DFT results

monoclinic La4Fe5Ru in C2/m, #12
functional: r2SCAN meta-GGA
calculated band-gap energy: 0.00 eV

FeTaO4 in C2/m
functional: r²SCAN+U+rVV10
G: 65 GPa
Young's modulus E: 174 GPa

(3-1-21) rhombohedral Mn3CoSi4 surface in R3, #146
functional: r2SCAN meta-GGA
E_surf: 1.81 J/m²

BaCdPF in R-3m
functional: HSE06 hybrid DFT
calculated band-gap energy: 1.92 eV

monoclinic Mg2(BO3)(OH) in P21, #4, (10-2) surface
functional: r²SCAN+rVV10
E_surf: 0.89 J/m²

triclinic Ag2Fe2ZrO5 in P-1, #2
functional: r²SCAN+U
magnetic moment: 0.01 μB/atom

La2Te3 in I-42d
functional: r²SCAN+rVV10
cell volume per atom: 33.8 Å3/atom

La2NiInO6 in P-1
functional: r²SCAN+U
remark: the magnetic order is undecided
largest atomic magnetic moment: 1.16 μ_B
magnetic polarization J: 0.09 T
energy by which FM order is favored over the best competing order: 0.0 meV per magnetic atom

orthorhombic LiTi2O4 in Imma, #74
functional: r²SCAN+U
magnetic moment: 0.00 μB/atom

monoclinic Mg2MnGa2V3O2(PO4)4(OH)F in Pm, #6
functional: r²SCAN+U
spin-spiral energy gain over the lowest collinear state: 0.0 meV per magnetic atom
turn angle per unit length of the magnetic spiral: 0 ° per nm
angle away from parallel or antiparallel alignment for the spiral's nearest rotating spins: 0.00 degrees

HoB3O6 in R-3
functional: r²SCAN+rVV10
remark: 4f levels left out
calculated monolayer Eg,dir − Eg: 0.05 eV
ionisation energy of a free-standing layer: 7.36 eV
vacuum level difference across the freestanding monolayer: 0.00 eV
calculated ΔEg (free-standing 1L − bulk): 0.22 eV
E_exfol: 20.9 meV/Å^2

hexagonal MoAgAsS in P-6m2, #187
functional: r²SCAN+rVV10
E_form: -0.31 eV per atom

cubic NiGa in P213, #198
functional: r2SCAN meta-GGA
magnetic moment: 0.00 μB/atom

(100) rutile-type RuO2 surface
functional: DFT (PBEsol)
E_surf: 1.66 J/m²

trigonal GaTi2SiN5 in P-3m1, #164
functional: r2SCAN meta-GGA
E_form: -1.27 eV per atom

MnBr2 in R-3m
functional: r²SCAN+U+rVV10
calculated band-gap energy: 3.51 eV
measured: MnBr2 (P-3m1): band gap 4.4 eV (film, 1 layer, 1.7 K, scanning tunnelling spectroscopy)

trigonal Li2Ca2NdLuF12 in P3, #143
functional: r²SCAN0
remark: 4f levels left out
calculated electronic band gap Eg with SOC included: 11.18 eV

CoSe2 in Pbca
functional: r2SCAN meta-GGA
G: 54 GPa
Young's modulus E: 137 GPa

orthorhombic ScTi2N in Cmmm, #65
functional: anisotropic Eliashberg theory in r²SCAN
anisotropic Eliashberg Tc (r2SCAN): 0.8 K

triclinic Cd3Fe5Ga4S16 in P1, #1
functional: r2SCAN meta-GGA
remark: the magnetic order is undecided
magnetic moment: 0.14 μB/atom

triclinic AuRu2O6 in P-1, #2
functional: the learned potential PET-MAD, at its own relaxed structure and not DFT's
equilibrium volume predicted by a machine-learned interatomic potential: 14.33 Å3/atom
formation energy from a machine learning potential at its own optimized geometries: -0.673 eV per atom
energy relative to competing phases from a machine-learning potential at its own optimized geometries: 153 meV/atom

cubic TaFe2 in Fd-3m, #227
functional: r2SCAN meta-GGA
ρ: 12.07 g/cc
energy relative to the most stable decomposition products: -6 meV/atom
cohesive energy of the solid: 5.84 eV per atom
density of states at the Fermi level: 1.00 per eV per atom

monoclinic Mn6Ga2Ge in C2/m, #12
functional: r2SCAN meta-GGA
remark: the magnetic order is undecided
largest atomic magnetic moment: 3.85 μ_B
magnetic polarization J: 0.00 T
magnitude of the spin polarization at the Fermi level: 0.00 %
energy by which FM order is favored over the best competing order: -96 meV per magnetic atom

orthorhombic TmSc3O6 in Pnma, #62
functional: r2SCAN meta-GGA
remark: 4f levels left out
calculated band-gap energy: 4.24 eV

(110) cubic Co20Ni3B6 surface in Fm-3m, #225
functional: r2SCAN meta-GGA
E_surf: 2.58 J/m²

Zn2Fe7O12 in C2/m
functional: r²SCAN+U
ρ: 5.29 g/cc
energy relative to the most stable decomposition products: 12 meV/atom

monoclinic NbSn2Bi in C2/m, #12
functional: r²SCAN+rVV10
E_form: 0.01 eV per atom

Sb2Se2S in Pnma
functional: r²SCAN+rVV10
ρ: 5.34 g/cc
energy relative to the most stable decomposition products: 7 meV/atom
cohesive energy of the solid: 3.11 eV per atom

monoclinic Cu5Cr2TiO8 in C2/m, #12
functional: r²SCAN+U
E_form: -1.65 eV per atom

rhombohedral Bi2Po2Te in R3m, #160
functional: r²SCAN+rVV10
magnetic moment: 0.00 μB/atom

ZrNb2O5 in P21/c
functional: r2SCAN meta-GGA
E_form: -2.99 eV per atom

Ti2FePd in Fm-3m
functional: r2SCAN meta-GGA
cell volume per atom: 14.8 Å3/atom